First-principles data

At the DFT (PBE) level, BN2Sb in R3m, #160 shows a density of states within about 0.2 eV of the Fermi level of 0.228 states/eV per atom and a mean Fermi velocity of 4.975 10⁵ m/s.
According to DFT (PBE), Fe2Hf in Fd-3m, #227 has a density of states within about 0.2 eV of the Fermi level of 0.789 states/eV per atom, a spin polarisation near the Fermi level of -2.17 % and a largest spin moment on one atom of 1.749 μB.
According to DFT (PBE), AgF in Pm-3m (-1% biaxial strain in the (001) plane) (remark: doubtful) has a density of states within about 0.2 eV of the Fermi level of 0.116 states/eV per atom.
At the MS2 level, C2GePb in R3m, #160 shows a density of states within about 0.2 eV of the Fermi level of 0.305 states/eV per atom and a mean Fermi velocity of 6.679 10⁵ m/s.
At the DFT (PBEsol) level, B2FeNi in P21/m, #11 (-0.75% [100] uniaxial strain) shows a density of states within about 0.2 eV of the Fermi level of 0.394 states/eV per atom, an energy relative to the unstrained cell of 0.536 meV/atom and a uniaxial stress, positive in tension of -2.637 GPa.
At the DFT (PBEsol) level, La2NiSi3 in P-6m2, #187 (constrained to the Nd2NiSi3 lattice) shows a density of states within about 0.2 eV of the Fermi level of 0.772 states/eV per atom.
At the r²SCAN+rVV10 level, CuN2RbV in P-4m2, #115 shows a density of states within about 0.2 eV of the Fermi level of 0.261 states/eV per atom, a spin polarisation near the Fermi level of 99.12 % and a largest spin moment on one atom of 1.115 μB.
According to DFT (PBEsol), vacancy-ordered double perovskite Cl6Cs2W has a density of states within about 0.2 eV of the Fermi level of 1.296 states/eV per atom, a shear modulus (Hill average) of 6.51 GPa, a Young's modulus (Hill average) of 16.68 GPa, an elastic constant C11 of 19.46 GPa, an elastic constant C12 of 9.36 GPa and an elastic constant C44 of 7.71 GPa.
At the DFT-LDA level, N5Nb2Ti3 in R-3m, #166 (+1.2% shear deformation between [11-20] and [0001]) shows a density of states within about 0.2 eV of the Fermi level of 0.412 states/eV per atom, an energy relative to the unstrained cell of 1.053 meV/atom and a shear stress of 2.914 GPa.
According to SCAN, GeSi3Sn2 in Imm2, #44 (-0.8% [001] uniaxial strain) has a density of states within about 0.2 eV of the Fermi level of 0.046 states/eV per atom, an energy relative to the unstrained cell of 0.459 meV/atom and a uniaxial stress, positive in tension of -0.723 GPa.
At the DFT (PBE) level, TiVSi4 in Amm2 (+3% uniaxial strain along [001], other dimensions held) shows a density of states within about 0.2 eV of the Fermi level of 0.548 states/eV per atom, an energy relative to the unstrained cell of 6.032 meV/atom and a uniaxial stress, positive in tension of 4.879 GPa.
At the DFT (PBE) level, Al3GaN2As2 in Fmm2 (+4.5% shear strain between [001] and [010]) shows a density of states within about 0.2 eV of the Fermi level of 0.159 states/eV per atom, an energy relative to the unstrained cell of 7.231 meV/atom and a shear stress of 3.153 GPa.
According to revTPSS, Ag2Ni3PdSn2 in Pm, #6 has a density of states within about 0.2 eV of the Fermi level of 0.590 states/eV per atom.
At the DFT (PBE) level, AgAl2CuNi2 in Amm2, #38 shows a density of states within about 0.2 eV of the Fermi level of 0.374 states/eV per atom.
According to WC, a sheet of VSn3S8 has a density of states within about 0.2 eV of the Fermi level of 0.337 states/eV per atom, a spin polarisation near the Fermi level of 94.65 % and a largest spin moment on one atom of 0.864 μB.
According to DFT (PBEsol), NiCo2SiGe in P-6m2 (+3% biaxial strain in the (0001) plane) has a density of states within about 0.2 eV of the Fermi level of 1.073 states/eV per atom.
According to DFT-LDA, PTe3Y4 in Pm-3m, #221 (remark: doubtful) has a density of states within about 0.2 eV of the Fermi level of 0.520 states/eV per atom.
According to WC, Fe2Mn in P-3m1, #164 ((0001) biaxial strain, ε = -0.75%) has a density of states within about 0.2 eV of the Fermi level of 1.290 states/eV per atom, a mean Fermi velocity of 2.697 10⁵ m/s, a spin polarisation near the Fermi level of 51.19 % and a largest spin moment on one atom of 2.049 μB.
At the r2SCAN meta-GGA level, AgAsBrNi in R3m, #160 shows a density of states within about 0.2 eV of the Fermi level of 0.673 states/eV per atom and a mean Fermi velocity of 3.177 10⁵ m/s.
At the PBE+D3(BJ) level, Ag6GaSb in Pmm2, #25 shows a density of states within about 0.2 eV of the Fermi level of 0.277 states/eV per atom.
At the revPBE level, In3GaS4 in Cmmm (on the lattice of In3GaSe4) shows a density of states within about 0.2 eV of the Fermi level of 0.302 states/eV per atom.
At the r2SCAN meta-GGA level, L21 AlFe2Mn (constrained to the MnFe2Si lattice) (remark: doubtful) shows a density of states within about 0.2 eV of the Fermi level of 1.132 states/eV per atom and a spin polarisation near the Fermi level of -8.19 %.
At the r2SCAN meta-GGA level, FeNiSe2 in P-3m1 shows a density of states within about 0.2 eV of the Fermi level of 0.999 states/eV per atom and a mean Fermi velocity of 2.569 10⁵ m/s.
According to rSCAN, RuSi2 in Fm-3m, #225 (constrained to the CoSi2 lattice) has a density of states within about 0.2 eV of the Fermi level of 0.558 states/eV per atom and a mean Fermi velocity of 6.809 10⁵ m/s.
According to GFN1-xTB (tight binding), B2NAs in P3m1 has a density of states within about 0.2 eV of the Fermi level of 0.015 states/eV per atom, a shear modulus (Hill average) of 122.2 GPa, a Young's modulus (Hill average) of 311.6 GPa, an elastic constant C11 of 377.2 GPa, an elastic constant C12 of 163.8 GPa and an elastic constant C13 of 104.2 GPa.
According to DFT (PBEsol), CN2Zr3 in Immm, #71 (+2% strain along [001], no Poisson relaxation) has a density of states within about 0.2 eV of the Fermi level of 0.289 states/eV per atom, an energy relative to the unstrained cell of 6.735 meV/atom and a uniaxial stress, positive in tension of 9.060 GPa.
According to DFT (PBEsol), Mo has a density of states within about 0.2 eV of the Fermi level of 0.615 states/eV per atom, a mean Fermi velocity of 8.058 10⁵ m/s, a shear modulus (Hill average) of 126.4 GPa, a Young's modulus (Hill average) of 329.8 GPa, an elastic constant C11 of 496.6 GPa and an elastic constant C12 of 173.6 GPa. In the lab, it shows a shear modulus of 116 GPa (bcc), a Young's modulus of 324 GPa (bcc), a C11 of 460 GPa (bcc, single crystal, 298 K) and a C12 of 158 GPa (single crystal, 300 K).
According to r2SCAN meta-GGA, Ge4NiPd3 in Pm, #6 ((001) biaxial strain, ε = +2.4%) has a density of states within about 0.2 eV of the Fermi level of 0.256 states/eV per atom.
At the DFT-LDA level, HfPtSe6V in P3m1, #156 ((11-20) biaxial strain, ε = +2%) shows a density of states within about 0.2 eV of the Fermi level of 0.347 states/eV per atom, a spin polarisation near the Fermi level of 63.40 % and a largest spin moment on one atom of 1.271 μB.
According to DFT (PBEsol), YBaCuRuO5 in P4mm (-0.8% biaxial strain in the (001) plane) has a density of states within about 0.2 eV of the Fermi level of 0.410 states/eV per atom, a spin polarisation near the Fermi level of -0.29 %, an energy relative to the unstrained cell of 2.322 meV/atom and a mean in-plane stress, positive in tension of -3.544 GPa.
At the r2SCAN meta-GGA level, AlCuNbRu in Pmmm, #47 shows a density of states within about 0.2 eV of the Fermi level of 0.443 states/eV per atom and a mean Fermi velocity of 5.570 10⁵ m/s.
At the PBE+rVV10L level, Hf3VCN3 in Amm2 (+3% shear strain between [010] and [001]) shows a density of states within about 0.2 eV of the Fermi level of 0.364 states/eV per atom, a spin polarisation near the Fermi level of 12.63 % and a largest spin moment on one atom of 0.958 μB.